Simulation summary

AgIn (C2/m) was studied in DFT-r2SCAN, where its density of states within about 0.4 eV of the Fermi level equals 0.317 states/eV per atom. TiNb4CN4 (C2/m) (+3% uniaxial strain along [100]) was studied in DFT-PBEsol, where its volume equals 11 Å³/atom. WMoS2Se2 (P-6m2) (-1.5% biaxial strain in the (0001) plane) was studied in MACE-MPA-0+D3(BJ) (machine-learned potential), where its volume equals 19 Å³/atom. Mg4Sb2O (I4/mmm) was studied in LAK, where its computed band gap equals 0.6 eV. CuAl (P3m1) was studied in PET-OMat-S (machine-learned potential), where its volume equals 14 Å³/atom. In the lab, CuAl (C2/m) shows a volume of 14.03 Å³/atom (diffraction). Hf2TiNiSi8 (Pm) (+4.5% biaxial strain in the (001) plane, other dimensions held) was studied in DFT-PBE, where its computed band gap equals 0.0 eV. Within MACE-MPA-0 (machine-learned potential), HgBa2Ca2Cu3O8 (P4/mmm) (+2.4% uniaxial strain along [100]) is found to have an energy relative to the unstrained cell of 3.824 meV/atom and a uniaxial stress, positive in tension of 3.259 GPa. KNaZn2F6 (Fm-3m) (at 9 GPa) was studied in HSE03, where its computed smallest direct gap equals 5.688 eV.